DFT results

Compound  Symmetry  Case  experimental value  Functional  Remark  Result
InS  P6_3/mmc  -  -  PBE+D3(BJ)  -  bulk modulus K 31 GPa
ordered Co2Hf0.5Zr0.5Ge2  Cmmm  -  -  PBEsol  -  formation energy from the elements -0.53 eV atom⁻¹
HfAl2BaO6  R32  -  -  LDA  -  atomic volume 10.4 Å^3/atom
WMoSSe3  Cm  -  -  PBE+D3(BJ)  -  calculated minimum vertical band gap 1.153 eV
bcc Fe  Im-3m  -  shear modulus = 82 GPa (polycrystal, electrolytic), Young's modulus = 210 GPa (α, 293 K), C11 = 233 GPa (α, single crystal)  r²SCAN  -  density of states within about 0.2 eV of the Fermi energy 0.737 states/eV per atom; mean Fermi speed 4.500 10⁵ m/s; spin polarization ratio near the Fermi energy -66.69 %; Voigt–Reuss–Hill shear modulus 69.35 GPa; E_VRH 184.6 GPa; elastic stiffness c11 232.3 GPa
Fe4Ru4La3B6  Fmm2  -  -  PET-OMat-S (machine-learned potential)  -  frequency of the lowest Γ-point optical mode (negative values denote imaginary frequencies) 56.52 cm⁻¹
Sn2BiKO6  Fm-3m  -  -  r²SCAN  doubtful  orientationally averaged effective hole mass (harmonic average) 1.291 mₑ
Ta2O5  Cmmm  uniaxial ε_[010] = +2.4%, ε⊥ = 0  -  PBEsol  -  average distance from each atom to its closest neighbor 1.952 Å; shortest O–X distance (X in the first shell) 1.931 Å; maximum first-shell O–neighbour separation r_max 2.248 Å
MAB phase AlMo2B2  -  -  -  PBEsol  -  formation energy from the elements -0.50 eV atom⁻¹
RhHfGe  P-62m  +1.5% (0001) biaxial strain  -  PET-OMAD-S (machine-learned potential)  -  energy difference ΔE with respect to the unstrained lattice 4.896 meV per atom; mean biaxial stress (tension positive) 3.115 GPa
T2-V5B2Si  -  -1.6% (100) biaxial strain  unstrained V5B2Si (I4/mcm): volume = 11.38 Å³/atom (diffraction)  PET-OMat-S (machine-learned potential)  -  atomic volume 11.0 Å^3/atom
FeSi-type RuSi  P2_13  -  -  PET-MAD-S 1.6 (machine-learned potential)  -  atomic volume 13.1 Å^3/atom